Calculated properties

Neutral boron in an interstitial position in TaP₂ (tantalum phosphide) [I4/mmm] (periodic cell with 27 atoms) was studied in DFT-PBE, where its largest shift of a host atom equals 0.207 Å.
As measured, In2O3 (R-3c) has an optical gap of 3.08 eV (rhombohedral (corundum-type), from the matched diffraction card and hexagonal indexing, powder, UV-visible absorption). rhombohedral In₂O₃ was studied in DFT-r2SCAN, where its calculated widest gap near the Fermi level equals 1.819 eV and its calculated gap between filled and empty levels equals 1.819 eV.
Within DFT-PBE, the (100) surface of wurtzite-derived GeMgN₂ (8.3 Å thick) is found to have a mean distance to the nearest neighbour of 1.864 Å, a distance between the film's outermost nuclei of 6.666 Å and a shortest distance between two atoms of 1.770 Å.
Experiment gives FeSi (phase not stated) a saturation moment per atom of 0.1 μB (5 K, disordered alloy, per Fe atom, magnetisation measurements). FeSi (iron silicide) [P6₃/mmc] was studied in DFT-PBEsol, where its net moment equals 0.39 μB/atom.
Within PBE+D3(BJ), the (001) surface of SnGeO4 [P-421m] (12.2 Å film) (remark: doubtful: it includes the strain energy of another functional's geometry) is found to have a surface energy of 2.39 J/m2.
When LaSn3 (Pm-3m) is measured, the formation enthalpy is -60.6 kcal/mol (AuCu3 type). Within rev-vdW-DF2, L12 LaSn₃ [Pm-3m] is found to have an energy of formation of -0.55 eV/atom.
A neutral hafnium vacancy in HfTaC₂ (hafnium tantalum carbide) [P4/mmm] (32-atom cell, μi = μi(pure element)) was studied in DFT-PBEsol, where its defect formation energy equals 7.07 eV.
Within DFT-r2SCAN, the (0001) surface of β-N₄Sn₃ [P6₃/m] (8.6 Å thick) is found to have an electron affinity of 5.61 eV.
Within DFT-PBE, intermetallic AuCu₅Sn₆ [P-3m1] is found to have an energy of formation of -0.06 eV/atom.
Experiment gives NaNbO3 (R-3) a volume of 12.83 Å³/atom (diffraction). Within SevenNet-l3i5 (machine-learned potential), ilmenite NaNbO₃ is found to have a volume of 13.5 Å³/atom.
Within DFT (LDA), the (110) surface of ZrTi₂N₃ (zirconium titanium nitride) [I4/mmm] (6.5 Å thick) is found to have a work function of 3.06 eV.
Within DFT (LDA), Nb8As5P3 [P1] (remark: doubtful: it includes the strain energy of another functional's geometry) is found to have an energy of formation of -0.87 eV/atom.
When the (110) surface of NiAl (Pm-3m) is measured, the work function is 4.81 eV (CsCl structure (B2), (110) face, photoemission low-energy cutoff). Within DFT-r2SCAN, the (110) surface of B2 NiAl [Pm-3m] (10.2 Å film) is found to have a work function of 4.84 eV.
Within MACE-MPA-0 (machine-learned potential), the (11-20) surface of C₂SiTa [P3m1] (8.0 Å thick) is found to have a surface energy of 1.69 J/m2.
The (110) surface of rock salt InN (6.6 Å thick) was studied in DFT-r2SCAN, where its surface energy equals 1.75 J/m2.
Within DFT-PBEsol, the (100) surface of MgCdZn₃Se₅ (magnesium cadmium zinc selenide) [Imm2] (4.1 Å thick) is found to have a calculated smallest direct gap of 2.181 eV.